DFT results

formula  symmetry  case  expt.  method  remark  result
MgGaF3  Pm-3m  -  -  DFT (r2SCAN)  -  V/N 13 Å³ per atom
Br|Ge4Si2|Br with 20×10¹² electrons per cm²  -  -  -  VASP (PBE, rigid bands)  -  Stark shift of Eg 156 meV; capacitance-equivalent SiO₂ thickness 1.52 nm
Rb2CF6  P-421m  -  -  hybrid DFT (HSE06)  -  calculated energy band gap 7.0 eV
Ca2SbBr  I41/amd  -  -  DFT (r2SCAN)  -  magnetic moment per atom 0.0 Bohr magnetons per atom
YWN3  Ima2  -  -  DFT (r2SCAN)  -  heat of formation -1.2 eV/atom
TiN: the TiN(001) surface with 2 O and 1 H added, and 1 N removed, structure 38d566  -  -  -  DFT (r2SCAN)  -  energy relative to the initial configuration -0.35 eV
CdZnSnF6  P-421m  -  -  DFT (r2SCAN)  -  calculated energy band gap 3.2 eV
KSO3Cl  P21/m  -  -  r2SCAN+rVV10  -  ρ_calc 2.31 g cm⁻³; E_compound − E_competing phases 25 meV/atom; E_coh per atom 3.95 eV/atom
In4P3Sb under −2% strain  -  -  -  HSE with spin-orbit coupling, exact exchange interpolated by composition  -  energy offset of the lowest satellite valley (X or L) 0.811 eV
NaInI2  R-3m  -  -  DFT (r2SCAN)  -  magnetic moment per atom 0.0 Bohr magnetons per atom
Tl3CdCl5  I4/mcm  -  -  r2SCAN+rVV10  -  heat of formation -1.3 eV/atom
SiO2 of zeolite framework type ATO at a temperature of 355 K and a pressure of 0.8 bar  -  Xe/Kr mixture with 20% Xe, desorption pressure 0.02 bar  -  VASP (rev-vdW-DF2)  -  working capacity ΔN 0.487 mmol/g
ScHf10N12  P-31m  (10-10) surface  -  DFT (r2SCAN)  -  surface energy σ 2.4 J m-2
ZnS2O6F2  R-3  -  -  DFT (r2SCAN)  -  calculated energy band gap 6.0 eV
Pd7SnS  Amm2  -  -  DFT-PBEsol  -  calculated energy band gap 0.0 eV
BaRu2P2  I4/mmm  -  -  DFT (r2SCAN)  -  V/N 20 Å³ per atom
LiPtAl2  Fm-3m  -  -  DFT (r2SCAN)  -  magnetic moment per atom 0.0 Bohr magnetons per atom
solid solution of 5% Si in Ge grown at 700 °C and containing 10^19.9 Ga dopant atoms per cm³  -  -  -  VASP (PBEsol)  an upper limit  log10(compensating charge concentration [cm^-3]) 12
CHA zeolite SiO2 containing 8 –CF2– linkages  -  -  -  PBE perturbation theory for the electronic part and Born charges, with r2SCAN-D4 force constants  -  zero-frequency dielectric constant 3.25
CoCuGa2  Fm-3m  -  -  DFT (r2SCAN)  -  site magnetic moment (max.) 0.87 μ_B; magnetisation μ0M 0.00 T; magnitude of the spin polarization at the Fermi level 0.0 %; magnetic energy difference ΔE = E_other − EFM (lowest-energy other order) -32 meV per magnetic atom
GaAs with 40% GaP, doped with 10^16.87 cm⁻³ Be, grown at 720 °C with anion share 0.4  -  -  -  Ours   (r2SCAN)  an upper limit  log10(compensating charge concentration [cm^-3]) 12
Na3ErCl6  P-3c1  -  -  DFT (r2SCAN)  4f moments left out  magnetic moment per atom 0.0 Bohr magnetons per atom
CuGaS2 containing 10^19.3 Be atoms/cm³, grown at 925 °C, anion richness 1 (0 = anion-poor, 1 = anion-rich) and copper share 1  -  -  -  Ours   (r2SCAN)  in holes, at the solubility limit  log₁₀ of the upper limit on doping in cm⁻³ 21.18
ThRu6P4  P-6m2  -  -  DFT (r2SCAN)  -  ρ_calc 10.20 g cm⁻³; E_compound − E_competing phases 9 meV/atom; E_coh per atom 6.04 eV/atom; electronic DOS g(EF) 0.43 per eV per atom
crystal of SnS with sodium doping of 10^18.7 per cm³, thermally annealed at 250 °C following 370 °C growth at anion share 1 under hydrogen at 10^0 bar  -  -  -  VASP (PBEsol with hybrid band edges)  hydrogen from H2 or its compound with the anion, whichever gives it the lower chemical potential; an upper limit  log10(compensating charge concentration [cm^-3]) 12
RhBe  Pm-3m  (310) surface plane  -  DFT (r2SCAN)  -  work function 4.5 eV
Sr3La4O9  P-3m1  -  -  DFT (r2SCAN)  -  magnetic moment per atom 0.0 Bohr magnetons per atom
CsSiBr3  P21/m  -  -  DD-RSH-CAM with spin-orbit coupling  -  calculated energy band gap 5.3 eV
GaS  R-3m  -  GaS (3-layer polytype, R-3m): band gap 2.55 eV (film, room-temperature photoluminescence)  HSE06+D3  -  calculated energy band gap 2.2 eV
hcp technetium  P63/mmc  (10-10) surface plane  -  DFT-PBE  -  surface energy σ 2.6 J m-2
titanium diphosphide  I4/mcm  -  -  DFT (r2SCAN)  -  calculated energy band gap 0.0 eV
YCo4In  F-43m  -  -  DFT-PBE  -  ρ_calc 8.27 g cm⁻³; E_compound − E_competing phases 66 meV/atom; E_coh per atom 4.56 eV/atom; electronic DOS g(EF) 1.62 per eV per atom